ordered MoGe0.5Si1.5 in P4/nmm, tetragonal / HSE06 (remark: doubtful: it includes the strain energy of another functional's geometry) / formation energy: -0.44 eV/atom
LuMgNO in P4/mmm, +1% biaxial strain in the (110) plane / PET-OMAD-S (machine-learned potential) / total energy per atom referenced to zero strain: 2.596 meV/atom / average in-plane stress (σxx + σyy)/2 (tensile > 0): 3.423 GPa
ZrBaP2 in R-3m, rhombohedral / LDA (remark: without LO-TO splitting) / highest optical phonon frequency at Γ: 317 cm^-1
NbWS2Se2 in P3m1, trigonal / mBEEF (remark: doubtful: it includes the strain energy of another functional's geometry) / formation energy: -0.75 eV/atom
AuSb in Cmcm, orthorhombic / WC (remark: doubtful: it relaxed to a cell whose proportions differ from the given one's by over 8%) / density of states within about 0.2 eV of the Fermi energy: 0.426 states/eV per atom / mean Fermi velocity ⟨vF⟩: 8.525 10⁵ m/s
KMg4Bi3 in R-3m / PET-MAD-S 1.6 (machine-learned potential) (remark: without LO-TO splitting) / highest optical phonon frequency at Γ: 289 cm^-1
Ti3ReCo2 in P4/mmm / PET-OMat-S (machine-learned potential) / formation energy: -0.42 eV/atom
ZnCdSe2 in Cm, at 1 GPa / DD-PBE0 / calculated direct gap Eg,dir: 1.838 eV [lab value: ZnCdSe2 (alloy, F-43m) at ambient pressure: band gap = 2.1 eV (experimental value quoted from Adachi's 2009 compilation)]
MoLu2O6 in I-42m, tetragonal / PET-MAD-S 1.6 (machine-learned potential) / isotropic shear modulus μ (Hill approximation): 44.82 GPa / VRH Young's modulus: 121.0 GPa / c11: 167.3 GPa / c12: 123.8 GPa / c13: 100.7 GPa / c33: 229.9 GPa
CuZnPb4O6 in C2/m, monoclinic / optB86b-vdW (remark: doubtful: it includes the strain energy of another functional's geometry) / formation energy: -1.09 eV/atom
ZrMoSi in Fmmm / PBEsol+DMFT / long-time d-shell moment in the paramagnet (maximum over sites): 0.122 μB / largest instantaneous d-electron local moment: 1.783 μB / quasi-particle mass in units of the bare band mass: 1.086
RuW3NbC5 in P3m1, trigonal / HSE06 / calculated energy band gap: 0.00 eV
SrNaTeI in R3m, rhombohedral / mTASK / average electron effective mass: 0.55 m_0
chalcopyrite InAgS2, [100]–[001] shear strain: +3% / B3LYP / calculated direct gap Eg,dir: 1.694 eV / total energy per atom referenced to zero strain: 1.861 meV/atom / shear component of the stress tensor: 0.760 GPa [lab value: unstrained InAgS2 (chalcopyrite, I-42d): band gap = 1.87 eV (300 K)]
Zn4FeMn in P4/mmm, tetragonal, [100] axis strained uniaxially by +1.6% / vdW-DF / density of states within about 0.2 eV of the Fermi energy: 0.545 states/eV per atom / spin polarization near the Fermi level: -28.67 % / max. atomic spin moment ms: 3.083 μB
AlPd2Ta in P4/mmm, tetragonal, (001) biaxial strain, ε∥ = +2%, ε⊥ = 0 / PET-OMat-S (machine-learned potential) / total energy per atom referenced to zero strain: 14.17 meV/atom / average in-plane stress (σxx + σyy)/2 (tensile > 0): 6.997 GPa
ordered Sc0.25Ga0.25Al0.5N in P3m1, trigonal, under 6 GPa pressure / WC / volume per atom: 11.4 Å³/atom
Mg2Hg2S3Se in P3m1 / HSE06 / mass density: 5.156 g/cm³ / avg. NN distance rNN: 2.512 Å / unit-cell edge length a: 4.152 Å / lattice parameter c: 13.48 Å / mean distance d_avg of the 4 nearest atoms from the Hg site: 2.584 Å
ThMgI2Br4 in C2/m, monoclinic / LDA / average electron effective mass: 1.11 m_0
Mn2TaS6 in C2/m, monoclinic / optB86b-vdW / magnetic moment: 0.58 μB/atom
Ni2AuPtSi2 in P3m1, trigonal / PET-OMat-S (machine-learned potential) (remark: without LO-TO splitting) / highest optical phonon frequency at Γ: 373 cm^-1
B4AlSb3As2 in Imm2, orthorhombic, [001] axis strained uniaxially by +0.75% / HSE06 / calculated energy band gap: 0.00 eV
Sr2Cu3O5 in Cmmm / r2SCAN+rVV10 / volume per atom: 13.0 Å³/atom
β-TeO3, [0001] axis strained uniaxially by +0.8% / DD-PBE0 / calculated direct gap Eg,dir: 3.146 eV